Formula	Symmetry	System	Method	Remark	Result	experimental value
Ba2GaTaO6	Fm-3m	-	SevenNet-l3i5 (machine-learned potential)	-	shear modulus (Hill average) 79.73 GPa; Young's modulus (Hill average) 202.9 GPa; Poisson's ratio (Hill average) 0.272; longitudinal speed of sound in a polycrystal 5.786 km/s; transverse speed of sound in a polycrystal 3.237 km/s; elastic Debye temperature 449.9 K	-
LuVN2	P63/mmc	on the lattice of LuNbN2	PBEsol	-	shear modulus (Hill average) 126.8 GPa; Young's modulus (Hill average) 302.1 GPa; elastic constant C11 329.6 GPa; elastic constant C12 91.78 GPa; elastic constant C13 49.06 GPa; elastic constant C33 435.6 GPa	-
Na2HgSnCl6	No. 146	-	PET-OMat-S (machine-learned potential)	-	shear modulus (Hill average) 5.85 GPa; Young's modulus (Hill average) 16.24 GPa; elastic constant C11 32.43 GPa; elastic constant C12 20.37 GPa; elastic constant C13 19.88 GPa; elastic constant C33 33.86 GPa	-
LiVPtCd	No. 216	-	optB88-vdW	-	shear modulus (Hill average) 38.57 GPa; Young's modulus (Hill average) 105.0 GPa; elastic constant C11 153.8 GPa; elastic constant C12 113.2 GPa; elastic constant C44 59.15 GPa	-
MgYNO	No. 29	with the lattice vectors of MgLaNO	SevenNet-0 (machine-learned potential)	-	shear modulus (Hill average) 29.90 GPa; Young's modulus (Hill average) 74.93 GPa; Poisson's ratio (Hill average) 0.253; longitudinal speed of sound in a polycrystal 4.922 km/s; transverse speed of sound in a polycrystal 2.830 km/s; elastic Debye temperature 371.9 K	-
In2Al4As5Sb	P3m1	-	r2SCAN	-	shear modulus (Hill average) 35.73 GPa; Young's modulus (Hill average) 90.60 GPa; elastic constant C11 116.1 GPa; elastic constant C12 44.19 GPa; elastic constant C13 31.44 GPa	-
Au7Al3	No. 12	-	PET-OMat-S (machine-learned potential)	-	shear modulus (Hill average) 15.03 GPa; Young's modulus (Hill average) 42.60 GPa; Poisson's ratio (Hill average) 0.417; longitudinal speed of sound in a polycrystal 2.758 km/s; transverse speed of sound in a polycrystal 1.043 km/s; elastic Debye temperature 135.6 K	-
Mn3Ir	Pm-3m	-	BEEF-vdW	doubtful: the cell is unstable against strain in DFT	shear modulus (Hill average) 163.1 GPa; Young's modulus (Hill average) 402.0 GPa; elastic constant C11 400.7 GPa; elastic constant C12 174.8 GPa; elastic constant C44 208.7 GPa; Poisson's ratio (Hill average) 0.232	-
NaAu3GeTe4	No. 215	-	SevenNet-0 (machine-learned potential)	-	shear modulus (Hill average) 3.40 GPa; Young's modulus (Hill average) 9.80 GPa; elastic constant C11 33.66 GPa; elastic constant C12 25.28 GPa; elastic constant C44 2.95 GPa; Poisson's ratio (Hill average) 0.442	-
ZrTaAu8	P4/m	-	MACE-MPA-0 (machine-learned potential)	-	shear modulus (Hill average) 33.98 GPa; Young's modulus (Hill average) 95.04 GPa; elastic constant C11 193.4 GPa; elastic constant C12 134.9 GPa; elastic constant C13 141.0 GPa; elastic constant C33 183.5 GPa	-
Cs2RuF6	P-3m1	-	PBEsol	-	shear modulus (Hill average) 9.32 GPa; Young's modulus (Hill average) 24.48 GPa; elastic constant C11 42.05 GPa; elastic constant C12 20.09 GPa; elastic constant C13 13.44 GPa; elastic constant C33 26.81 GPa	-
Sr2CdBi2	No. 36	-	SevenNet-0 (machine-learned potential)	-	shear modulus (Hill average) 10.90 GPa; Young's modulus (Hill average) 28.96 GPa; Poisson's ratio (Hill average) 0.328; longitudinal speed of sound in a polycrystal 2.553 km/s; transverse speed of sound in a polycrystal 1.290 km/s; elastic Debye temperature 130.7 K	-
Cd4STe3	P3m1	-	PBEsol	-	shear modulus (Hill average) 13.74 GPa; Young's modulus (Hill average) 37.36 GPa; elastic constant C11 63.03 GPa; elastic constant C12 36.34 GPa; elastic constant C13 31.48 GPa	-
MnSi (manganese silicide)	No. 221	-	r2SCAN	doubtful	shear modulus (Hill average) 129.2 GPa; Young's modulus (Hill average) 331.9 GPa; elastic constant C11 392.7 GPa; elastic constant C44 151.7 GPa; Poisson's ratio (Hill average) 0.285; longitudinal speed of sound in a polycrystal 8.120 km/s	-
Sn6SiC	No. 156	-	PET-MAD-S 1.6 (machine-learned potential)	-	shear modulus (Hill average) 21.24 GPa; Young's modulus (Hill average) 55.88 GPa; elastic constant C11 73.59 GPa; elastic constant C12 36.03 GPa; elastic constant C13 33.36 GPa; elastic constant C33 106.7 GPa	-
ZrNbHg6	No. 38	-	PET-MAD-S 1.6 (machine-learned potential)	-	shear modulus (Hill average) 18.10 GPa; Young's modulus (Hill average) 50.91 GPa; Poisson's ratio (Hill average) 0.407; longitudinal speed of sound in a polycrystal 2.879 km/s; transverse speed of sound in a polycrystal 1.141 km/s; elastic Debye temperature 140.1 K	-
VAg5Zn4	No. 123	-	PET-OMat-S (machine-learned potential)	-	shear modulus (Hill average) 25.59 GPa; Young's modulus (Hill average) 69.74 GPa; elastic constant C11 116.7 GPa; elastic constant C12 54.00 GPa; elastic constant C13 81.39 GPa; elastic constant C33 95.76 GPa	-
BaZrO3	R-3	-	rigid-ion Morse (force field)	-	shear modulus (Hill average) 41.37 GPa; Young's modulus (Hill average) 109.7 GPa; elastic constant C11 184.4 GPa; elastic constant C12 98.81 GPa; elastic constant C13 65.99 GPa; elastic constant C33 135.6 GPa	BaZrO3 (Pm-3m): Young's modulus = 243 GPa; BaZrO3 (cubic perovskite, Pm-3m): shear modulus = 103 GPa
NiAuAgIn2	P3m1	-	PET-OMat-S (machine-learned potential)	-	shear modulus (Hill average) 19.11 GPa; Young's modulus (Hill average) 53.34 GPa; elastic constant C11 108.2 GPa; elastic constant C12 84.02 GPa; elastic constant C13 58.23 GPa; elastic constant C33 151.9 GPa	-
Sc4GaC2Bi	No. 187	-	PET-OMat-S (machine-learned potential)	-	shear modulus (Hill average) 57.79 GPa; Young's modulus (Hill average) 141.8 GPa; elastic constant C11 184.4 GPa; elastic constant C12 61.23 GPa; elastic constant C13 29.79 GPa; elastic constant C33 172.3 GPa	-
CsYbBr3	Pm-3m	-	HSE06	-	shear modulus (Hill average) 12.93 GPa; Young's modulus (Hill average) 32.64 GPa; elastic constant C11 51.18 GPa; elastic constant C12 8.67 GPa; elastic constant C44 9.16 GPa; Poisson's ratio (Hill average) 0.262	-
PbMgSSe	No. 10	-	PET-OMAD-S (machine-learned potential)	-	shear modulus (Hill average) 32.51 GPa; Young's modulus (Hill average) 82.72 GPa; Poisson's ratio (Hill average) 0.272; longitudinal speed of sound in a polycrystal 4.153 km/s; transverse speed of sound in a polycrystal 2.323 km/s; elastic Debye temperature 268.4 K	-
SnGe2Si13	P-42m	-	SG4	-	shear modulus (Hill average) 55.13 GPa; Young's modulus (Hill average) 136.9 GPa; elastic constant C11 144.0 GPa; elastic constant C12 61.04 GPa; elastic constant C13 60.65 GPa; elastic constant C33 142.4 GPa	-
Sc3HfCd4	No. 123	with the lattice vectors of Sc3HfZn4	r2SCAN	-	shear modulus (Hill average) 51.27 GPa; Young's modulus (Hill average) 138.9 GPa; elastic constant C11 183.3 GPa; elastic constant C12 146.6 GPa; elastic constant C13 147.7 GPa; elastic constant C33 180.5 GPa	-